Q: What does MS2 give for cubic BiLiPt (F-43m, No. 216)?
A: The cell volume per atom is 21 A^3/atom.

Q: What does r2SCAN+U give for LiNbO3-type manganese titanate?
A: The cell volume per atom is 11 A^3/atom.
Experimentally, MnTiO3 (R-3) has a volume of 10.89 Å³/atom (diffraction).